Calculated properties

DFT (PBEsol) predicts that half-Heusler CoNbSb has a volume per atom of 17.1 A^3/atom.
r2SCAN+rVV10 gives Ta6W5Os in Immm a volume per atom of 16.5 A^3/atom.
HSE06 hybrid DFT predicts that GePN₃ in Cc has a volume per atom of 12.0 A^3/atom.
r2SCAN meta-GGA gives Y2Pt3Ga5 in Cmc21 a volume per atom of 17.9 A^3/atom.
r2SCAN meta-GGA predicts that Li₂Se₂ in P6₃/mmc has a volume per atom of 19.6 A^3/atom.
HSE06 hybrid DFT predicts that Y₂SrO₄ in Pnma has a volume per atom of 14.6 A^3/atom. Experimentally, Y2SrO4 (Pnma) has a volume of 14.58 Å³/atom (diffraction).
HSE06 hybrid DFT gives Ga₂S₃ in Imm2 a volume per atom of 22.3 A^3/atom. In the lab, Ga2S3 (Cc) shows a volume of 21.34 Å³/atom (294 K, diffraction).
r2SCAN meta-GGA gives Sn₃Ti₇O₂₀ in Cmmm a volume per atom of 10.9 A^3/atom.
r2SCAN+U gives V₄Mn₅O₁₂ in C2/c a volume per atom of 11.3 A^3/atom.
r2SCAN meta-GGA predicts that chalcopyrite AlAgS₂ in I-42d has a volume per atom of 21.2 A^3/atom. Measurements on it find a volume of 20.80 Å³/atom (diffraction).
r2SCANh gives chalcopyrite-type LiPN₂ a volume per atom of 9.2 A^3/atom. In experiments on it, the volume is 9.31 Å³/atom (diffraction).
r2SCAN meta-GGA gives Zn₂SeS in R3m a volume per atom of 21.1 A^3/atom.